Within AM05, the (110) facet of body-centered cubic gold (thickness t = 4.7 Å) is found to have a DOS near E<sub>F</sub> (about ±0.2 eV) of 0.349 states/eV per atom.

InAlSc<sub>2</sub>N<sub>4</sub> in Pmmm was studied in DFT (LDA), where its volume per atom equals 11 A^3/atom.

Within DFT-r2SCAN, Tl<sub>3</sub>AsSeS<sub>2</sub> in Cm is found to have a CBM effective mass of 0.74 m_0.

The (11-20) facet of LiNbO3-type lithium tantalate (thickness t = 10.3 Å) was studied in HSE06@PBE, where its calculated VBM–CBM gap equals 5.3 eV. Measurements on bulk LiTaO3 (R3c) find a band gap of 4.71 eV (UV absorption edge).

An isolated sheet of In<sub>4</sub>Se<sub>3</sub>S in Pmn2<sub>1</sub> (thickness of 2 layers) was studied in PBE+D3(BJ), where its calculated VBM–CBM gap equals 1.1 eV.

Within PET-OMat-S (machine-learned potential), SnCdSb<sub>2</sub> in P3m1 is found to have a lowest optical phonon frequency at Γ (imaginary shown as negative) of 24.65 1/cm.

The point defect Sn<sub>i</sub> (q = 0) in Sn<sub>2</sub>CGe in P-4m2 (32-atom cell, μ<sub>i</sub> = μ<sub>i</sub>(pure element)) was studied in PET-OMat-S (machine-learned potential), where its E<sub>form</sub> equals 2.1 eV.

Within DFT-PBEsol, Ge<sub>3</sub>C in P6<sub>3</sub>mc is found to have a cell parameter a of 3.595 Å and a c-axis lattice parameter of 12.23 Å.

Within DFT-PBEsol, the (0001) facet of yttrium oxide in R-3c (thickness t = 5.0 Å) is found to have a calculated minimum direct band gap of 2.511 eV. In experiments on bulk Y2O3 (cubic, Ia-3), the band gap is 5.6 eV.

Within DFT (LDA), Nb substituting for W in WMoS4 in P-6m2 (1 in 4) (remark: doubtful: it includes the strain energy of another functional's geometry) is found to have a substitutional energy of -0.6 eV.

The (110) surface of HfTiRuCu in P4mm (4.4 Å film) was studied in DFT-PBEsol, where its γ<sub>surf</sub> equals 1.9 J/m2.

YOCl in P4/nmm (under -1.5% of biaxial strain in the (001) plane) was studied in revTPSS, where its calculated widest gap in the density of states around E<sub>F</sub> equals 4.883 eV and its calculated highest occupied to lowest unoccupied eigenvalue gap equals 4.883 eV.

Within HSE06@PBE, the (100) facet of SiGe<sub>5</sub> in I-4m2 (H-capped slab of thickness 4.0 Å) is found to have an electron affinity (EA) of 2.6 eV.

Within DFT-PBE, the (110) facet of aluminum nitride in F-43m (thickness t = 4.6 Å) (remark: doubtful: it includes the strain energy of another functional's geometry) is found to have a γ<sub>surf</sub> of 2.3 J/m2.

The point defect Ti<sub>Hf</sub> in hafnium nitride in Fm-3m (sublattice concentration 1/16) was studied in DFT (LDA), where its DOS near E<sub>F</sub> (about ±0.4 eV) equals 0.284 states/eV per atom.

The (100) facet of Al<sub>4</sub>GaSb<sub>5</sub> in Imm2 (thickness t = 4.4 Å) was studied in PET-MAD-S 1.6 (machine-learned potential), where its γ<sub>surf</sub> equals 0.5 J/m2.